{"compound": "C10H6Cl2N2S2", "space_group": "P-1, #2", "system": "2 GPa", "method": "optB88-vdW", "electron effective mass m* [m_0]": 0.89}
{"compound": "Pb2Sn4S3Te3", "space_group": "P2/m, #10", "method": "r²SCAN", "average nearest-neighbor distance at the 6-coordinate Pb site [Å]": 3.132}
{"compound": "TiHf3O8", "space_group": "Cmmm, #65", "system": "keeping the Hf3ZrO8 lattice", "method": "GW (G0W0 from r²SCAN)", "theoretical min. direct gap [eV]": 3.038}
{"compound": "AlInMn2", "space_group": "P4/mmm, #123", "method": "HLE17", "remark": "doubtful: the cells may differ in a second way, such as a distortion that only some of them made, so their differences needn't come from the stated change", "magnetic moment per atom [μ_B/atom]": 1.64}
{"compound": "SnHfBa3O7", "space_group": "I4mm, #107", "method": "G0W0+BSE", "real part of the complex refractive index at 589 nm with excitonic effects": 2.112}
{"compound": "Lu2Sr2O5", "space_group": "P4/mmm, #123", "method": "mBJ", "harmonic average of the effective mass of holes over crystal directions [m_0]": 2.224}
{"compound": "Rh5Co", "space_group": "P-3m1", "method": "rVV10", "average volume per atom [Å3/atom]": 14.0}
{"compound": "Cu3Sb", "space_group": "P6_3/mmc, #194", "method": "r²SCAN", "average volume per atom [Å3/atom]": 14.6}
{"compound": "LaIr2Al2", "space_group": "I4/mmm", "method": "PBEsol", "C33 [GPa]": 183.0, "C44 [GPa]": 49.37, "Poisson's ratio (Hill)": 0.308, "longitudinal sound velocity vl (polycrystalline) [km s⁻¹]": 4.406, "polycrystalline transverse sound velocity [km s⁻¹]": 2.322, "θD^el [K]": 291.7}
{"compound": "pyrite-type SnO2", "space_group": "Pa-3", "method": "PBEsol", "heat of formation [eV/atom]": -1.67, "experiment": "SnO2 (rutile, P42/mnm): formation enthalpy -138.8 kcal/mol"}
{"compound": "Ti3Y5N8", "space_group": "R-3m, #166", "system": "uniaxial strain ∥ [1-100]: +0.8%", "method": "HSE06", "density of states within about 0.4 eV of the Fermi energy [states/eV per atom]": 0.223, "elastic strain energy [meV/atom]": 0.877, "σ (uniaxial, tension positive) [GPa]": 2.839}
{"compound": "WIrNi4", "space_group": "F-43m", "method": "MACE-MPA-0 (machine-learned potential)", "heat of formation [eV/atom]": -0.10}
{"compound": "RhRu3", "space_group": "Pmm2, #25", "method": "r²SCAN", "density of states within about 0.2 eV of the Fermi energy [states/eV per atom]": 0.866, "average electron speed at the Fermi level [10⁵ m/s]": 5.225}
{"compound": "In6P3AsSb2", "space_group": "P3m1, #156", "system": "uniaxial strain ∥ [0001]: -1%", "method": "PBEsol", "average volume per atom [Å3/atom]": 28.7}
{"compound": "NiPd5Fe6", "space_group": "Immm, #71", "method": "r²SCAN", "density of states within about 0.4 eV of the Fermi energy [states/eV per atom]": 0.630, "spin polarization P close to the Fermi level [%]": -59.02, "maximum spin magnetic moment on a single atom [μ_B]": 3.230}
{"compound": "CrPt7", "space_group": "I4/mmm", "method": "r²SCAN", "lattice parameter a [Å]": 3.918, "cell length c [Å]": 15.72, "mass density [g/cc]": 19.51, "mean nearest-neighbour distance [Å]": 2.741, "shortest Cr nearest-neighbour distance [Å]": 2.731, "largest Cr–ligand distance in the first coordination shell [Å]": 2.771}
{"compound": "C7H5F2NO", "space_group": "P21", "method": "r²SCAN+D3(BJ)", "largest F–ligand distance in the first coordination shell [Å]": 1.345}
{"compound": "Y2MnS4", "space_group": "Fd-3m", "method": "LDA", "average volume per atom [Å3/atom]": 22.5}
{"compound": "PbB2ZrO6", "space_group": "R-3", "method": "DD-r²SCANH", "theoretical VBM–CBM gap [eV]": 6.36}
{"compound": "Zn3Mg2SSe4", "space_group": "R3m, #160", "method": "r²SCAN", "heat of formation [eV/atom]": -1.10}
{"compound": "AuBi2S3F", "space_group": "P21/m", "system": "on the lattice of AgBi2S3F", "method": "r²SCAN", "median photon energy of the optical transitions [eV]": 3.088}
{"compound": "C22F14", "space_group": "P21/c", "system": "-2% biaxial strain in the (010) plane", "method": "LDA", "theoretical min. direct gap [eV]": 0.656, "experiment": "C22F14 (P21/c): band gap 2.5 eV (film, 10 nm)"}
{"compound": "PbSn4Te5", "space_group": "I4/m", "method": "r²SCAN", "average volume per atom [Å3/atom]": 32.6}
{"compound": "hexagonal Al4SiC4", "system": "1.5 GPa", "method": "GLLB-SC", "theoretical VBM–CBM gap [eV]": 2.37, "experiment": "Al4SiC4 (hexagonal, P63mc) at ambient pressure: band gap 2.4 eV (single crystal, UV-Vis-NIR transmittance)"}
{"compound": "NbZr2Se2Te4", "space_group": "P3m1, #156", "method": "r²SCAN+D3(BJ)", "average volume per atom [Å3/atom]": 27.5}
{"compound": "NiMnSi", "space_group": "P6_3/mmc, #194", "system": "6 GPa", "method": "HISS", "remark": "doubtful", "average volume per atom [Å3/atom]": 12.0}
{"compound": "C6H6In2F2O4", "space_group": "P-1", "method": "rVV10", "remark": "without LO-TO splitting", "ω_max(Γ) [cm^-1]": 3322}
{"compound": "vacancy-ordered double perovskite PtRb2Cl6", "space_group": "Fm-3m, #225", "system": "(001) plane strained biaxially by +1%", "method": "r²SCAN+D3(BJ)-ATM", "average volume per atom [Å3/atom]": 27.1, "experiment": "unstrained PtRb2Cl6 (Fm-3m): volume 26.81 Å³/atom (diffraction)"}
{"compound": "ZrWTe4", "space_group": "Cmm2, #35", "method": "HSE06", "theoretical VBM–CBM gap [eV]": 0.00}
{"compound": "La4Ni3PtO10", "space_group": "P-1", "system": "-3% biaxial strain in the (001) plane, other dimensions held", "method": "HSE06", "theoretical VBM–CBM gap [eV]": 2.55}
{"compound": "GaAl5P5As", "space_group": "P3m1", "system": "-1.2% biaxial strain in the (0001) plane", "method": "GFN1-xTB (tight binding)", "average volume per atom [Å3/atom]": 21.3}
{"compound": "MgCd3Po4", "space_group": "P-43m", "method": "PET-MAD-S 1.6+D3(BJ) (machine-learned potential)", "longitudinal sound velocity vl (polycrystalline) [km s⁻¹]": 2.738, "polycrystalline transverse sound velocity [km s⁻¹]": 1.236, "θD^el [K]": 124.5}